Computed values

Cu2NiSn (P4/mmm) by PBEsol → electronic DOS in a window of about ±0.2 eV centered on the Fermi energy 0.446 states/eV per atom, mean magnitude of the group velocity on the Fermi surface 7.002 10⁵ m/s, G_VRH 53.76 GPa, E_Hill 144.3 GPa, elastic stiffness c11 200.6 GPa, elastic stiffness c12 146.5 GPa
TiRhCu2 (I4/mmm), -3% uniaxial strain along [100] by MACE-MPA-0 (machine-learned potential) → V/N 13.4 A^3/atom
Sn3ZnPt4Ce2 (P-4m2) by PBEsol → maximum local spin moment 0.684 Bohr magnetons, electronic DOS in a window of about ±0.2 eV centered on the Fermi energy 2.261 states/eV per atom, near-EF spin polarization 68.43 %
B4N2PAs (Pmm2) by HSE06+D3(BJ) (remark: doubtful: it includes the strain energy of another functional's geometry) → E_f -0.09 eV per atom
Ti2LaB2 (I4/mmm) by MACE-MPA-0 (machine-learned potential) → V/N 16.9 A^3/atom
Co2CuAl3 (P4/mmm), -0.75% biaxial strain in the (100) plane by PET-OMat-S (machine-learned potential) → V/N 12.1 A^3/atom
MoO3 (Cmcm), uniaxial strain ∥ [100]: +2% by evGW@r²SCAN → calculated lowest direct band-gap energy E_dir 1.788 eV; vs experiment: MoO3 (orthorhombic alpha-MoO3, Pnma): smallest direct gap 3.2 eV (nanostructure, diffuse reflectance spectroscopy)
LaRuC2 (Cmcm) by r2SCAN → a 4.366 Å, b-axis length 9.842 Å, c-axis lattice parameter 5.337 Å, calculated density 7.646 g/cc, mean NN distance 1.884 Å, minimum distance from Ru to any other atom 2.153 Å